At the MACE-MPA-0 (machine-learned potential) level, BiPtMgLi (F$\bar{4}$3m, no. 216) (on the lattice of LiMgPtSb) shows a longitudinal speed of sound in a polycrystal of 3.465 km/s, a transverse speed of sound in a polycrystal of 1.341 km/s and an elastic Debye temperature of 174.4 K.

According to DFT-PBEsol, MgCs2SiTeSe3 (Cm) has a longitudinal speed of sound in a polycrystal of 2.757 km/s, a transverse speed of sound in a polycrystal of 1.510 km/s and an elastic Debye temperature of 157.6 K.

At the SevenNet-l3i5 (machine-learned potential) level, InLi$_{2}$Pr (Fm$\bar{3}$m, no. 225) shows a longitudinal speed of sound in a polycrystal of 3.600 km/s, a transverse speed of sound in a polycrystal of 1.847 km/s and an elastic Debye temperature of 220.3 K.

At the PET-OMat-S (machine-learned potential) level, PtRhMn$_{4}$ (F$\bar{4}$3m, no. 216) (remark: not the ground state) shows a longitudinal speed of sound in a polycrystal of 5.060 km/s, a transverse speed of sound in a polycrystal of 2.712 km/s and an elastic Debye temperature of 389.9 K.

At the MACE-MPA-0 (machine-learned potential) level, Al$_{4}$MgLi (F$\bar{4}$3m, no. 216) shows a longitudinal speed of sound in a polycrystal of 6.368 km/s, a transverse speed of sound in a polycrystal of 3.436 km/s and an elastic Debye temperature of 430.8 K.

At the PET-OMat-S (machine-learned potential) level, RuTa$_{7}$ (Im$\bar{3}$m, no. 229) shows a longitudinal speed of sound in a polycrystal of 4.055 km/s, a transverse speed of sound in a polycrystal of 1.717 km/s and an elastic Debye temperature of 222.3 K.

According to SevenNet-0 (machine-learned potential), GaNiV$_{6}$ (Pm$\bar{3}$, no. 200) has a longitudinal speed of sound in a polycrystal of 5.757 km/s, a transverse speed of sound in a polycrystal of 2.567 km/s and an elastic Debye temperature of 363.4 K.

At the DFT-PBEsol level, CdEu (Pnma, no. 62) shows a longitudinal speed of sound in a polycrystal of 2.311 km/s, a transverse speed of sound in a polycrystal of 1.041 km/s and an elastic Debye temperature of 112.8 K.

At the PET-OMat-S (machine-learned potential) level, TiFe4Zn (F-43m) shows a longitudinal speed of sound in a polycrystal of 5.958 km/s, a transverse speed of sound in a polycrystal of 3.478 km/s and an elastic Debye temperature of 495.6 K.

At the SevenNet-l3i5 (machine-learned potential) level, stannic sulfide (Fd$\bar{3}$m, no. 227) shows a longitudinal speed of sound in a polycrystal of 3.897 km/s, a transverse speed of sound in a polycrystal of 2.206 km/s and an elastic Debye temperature of 251.8 K.

At the DFT-PBEsol level, Al$_{2}$NiCr (P4/mmm, no. 123) shows a longitudinal speed of sound in a polycrystal of 6.837 km/s, a transverse speed of sound in a polycrystal of 3.808 km/s and an elastic Debye temperature of 544.2 K.

According to DFT-PBEsol, Ni2GaSnAl (P21/m) has a longitudinal speed of sound in a polycrystal of 5.383 km/s, a transverse speed of sound in a polycrystal of 2.941 km/s and an elastic Debye temperature of 397.4 K.

At the PET-OMat-S (machine-learned potential) level, AuPt$_{4}$Tb (F$\bar{4}$3m, no. 216) shows a longitudinal speed of sound in a polycrystal of 3.806 km/s, a transverse speed of sound in a polycrystal of 1.845 km/s and an elastic Debye temperature of 235.3 K.

According to DFT-r2SCAN, Co$_{2}$Pt$_{3}$ (Cmmm, no. 65) has a longitudinal speed of sound in a polycrystal of 4.612 km/s, a transverse speed of sound in a polycrystal of 2.318 km/s and an elastic Debye temperature of 323.0 K.

According to MACE-MPA-0 (machine-learned potential), CaZrIrAl (F-43m) has a longitudinal speed of sound in a polycrystal of 5.350 km/s, a transverse speed of sound in a polycrystal of 2.749 km/s and an elastic Debye temperature of 347.8 K.

At the DFT-PBEsol level, ordered Sr$_{0.5}$Ca$_{1.5}$IrAgN (Pmna, no. 53) shows a longitudinal speed of sound in a polycrystal of 4.506 km/s, a transverse speed of sound in a polycrystal of 2.507 km/s and an elastic Debye temperature of 309.0 K.

According to PET-OMat-S (machine-learned potential), CdRh$_{7}$ (Fm$\bar{3}$m, no. 225) has a longitudinal speed of sound in a polycrystal of 5.502 km/s, a transverse speed of sound in a polycrystal of 3.059 km/s and an elastic Debye temperature of 414.3 K.

According to PET-OMat-S (machine-learned potential), TiB$_{12}$ (Fm$\bar{3}$m, no. 225) has a longitudinal speed of sound in a polycrystal of 12.44 km/s, a transverse speed of sound in a polycrystal of 7.901 km/s and an elastic Debye temperature of 1314 K.

At the DFT-PBEsol level, niobium(IV) oxide (Fm$\bar{3}$m, no. 225) shows a longitudinal speed of sound in a polycrystal of 7.377 km/s, a transverse speed of sound in a polycrystal of 3.093 km/s and an elastic Debye temperature of 482.1 K. In the lab, NbO2 (I41/a) shows a Debye temperature of 591 K (single crystal, 295 K, from elastic constants, ultrasonic pulse transit times). In the lab, NbO2 (tetragonal, I41/a) shows a longitudinal speed of sound of 7.877 km/s (298 K, Hill average from single-crystal constants, ultrasonic pulse) and a transverse speed of sound of 4.041 km/s (296 K, Hill average from single-crystal constants, ultrasonic pulse).

At the rigid-ion Morse (force field) level, ZrBa$_{6}$O$_{8}$ (Fm$\bar{3}$m, no. 225) shows a longitudinal speed of sound in a polycrystal of 4.272 km/s, a transverse speed of sound in a polycrystal of 2.409 km/s and an elastic Debye temperature of 288.8 K.

According to PET-MAD-S 1.6+D3(BJ) (machine-learned potential), Li$_{4}$HF$_{3}$ (Pm$\bar{3}$m, no. 221) has a longitudinal speed of sound in a polycrystal of 7.902 km/s, a transverse speed of sound in a polycrystal of 4.968 km/s and an elastic Debye temperature of 822.2 K.

According to MACE-MPA-0 (machine-learned potential), CaIn2O4 (Fd-3m) has a longitudinal speed of sound in a polycrystal of 5.460 km/s, a transverse speed of sound in a polycrystal of 2.590 km/s and an elastic Debye temperature of 352.6 K.

According to DFT-PBEsol, ZnIr$_{2}$Fe (P4/mmm, no. 123) (remark: not the ground state) has a longitudinal speed of sound in a polycrystal of 4.936 km/s, a transverse speed of sound in a polycrystal of 2.609 km/s and an elastic Debye temperature of 368.9 K.

According to DFT-r2SCAN, C15 Al$_{2}$Pu (remark: not the ground state; doubtful) has a longitudinal speed of sound in a polycrystal of 4.311 km/s, a transverse speed of sound in a polycrystal of 2.615 km/s and an elastic Debye temperature of 316.9 K.